Q: What does DFT-PBEsol give for C49 TiSi$_{2}$ (Cmcm, No. 63) (biaxially strained by +0.75% in the (001) plane)?
A: The a-axis length is 3.543 Å, the b is 13.45 Å, the cell parameter along the c axis is 3.542 Å, the ρ$_{calc}$ is 4.094 g/cm3, the mean nearest-neighbour distance is 2.490 Å and the shortest Si–neighbor distance in the first coordination shell is 2.395 Å.
Measurements on TiSi2 (Cmcm) find a = 3.55, b = 13.49, c = 3.55 Å (film, X-ray diffraction, on the paper's own axes). Measurements on unstrained TiSi2 (C49, Cmcm) find a density of 3.9 g/cm³.

Task: estimate the DFT-PBE result for rhombohedral Au$_{5}$Bi (R32, No. 155) (remark: doubtful).
Answer: cell parameter along the c axis 13.89 Å